Simulation summary

revPBE predicts that monoclinic GaAlS3(100) in C2/m, no. 12 (7.6 Å thin film) has an ionization potential of 6.15 eV. HSE06@PBE predicts that a freestanding sheet of PbSe (lead selenide) has an ionization potential of 4.64 eV. DFT (PBEsol) predicts that the (001) surface of HfTiO4 in P2/c (7.6 Å film) has an ionization potential of 6.05 eV. When MgO (Fm-3m) is measured, the ionisation energy is 9.1 eV (UPS). PBE0@PBE gives the (110) surface plane of cubic MgO (magnesium oxide) in Fm-3m, no. 225 (10.5 Å thin film) an ionization potential of 6.39 eV. RPBE gives the (100) surface plane of monoclinic ZnSnO3 (zinc metastannate) in C2/m, no. 12 (18.9 Å thin film) an ionization potential of 5.93 eV. In the lab, CdS (P63mc) shows an ionisation energy of 7.21 eV. HSE06@PBE gives wurtzite cadmium sulfide(10-10) in P63mc, no. 186 (3.6 Å thin film) an ionization potential of 6.44 eV. PBEsol+D3 gives a freestanding sheet of In2Ga2SeS3 (remark: doubtful) an ionization potential of 6.19 eV. rev-vdW-DF2 predicts that a freestanding sheet of orthorhombic MgCl2 (magnesium chloride) in Pmma, no. 51 (N = 2 layers) has an ionization potential of 7.71 eV. DFT (PBE) predicts that tetragonal SrCaPBr(110) in P4/mmm, no. 123 (6.1 Å thin film) has an ionization potential of 3.60 eV. DFT-LDA predicts that a neutral W vacancy in a sheet of WS2 (36-atom cell) has an ionization potential of 5.79 eV. As measured, CdSe (P63mc) has an ionisation energy of 6.62 eV (photoemission). DFT-LDA predicts that wurtzite cadmium selenide(10-10) (3.7 Å thin film) has an ionization potential of 5.72 eV. DFT (PBEsol) predicts that orthorhombic Ga3As2Sb(100) in Imm2, no. 44 (6.2 Å thin film) has an ionization potential of 4.88 eV.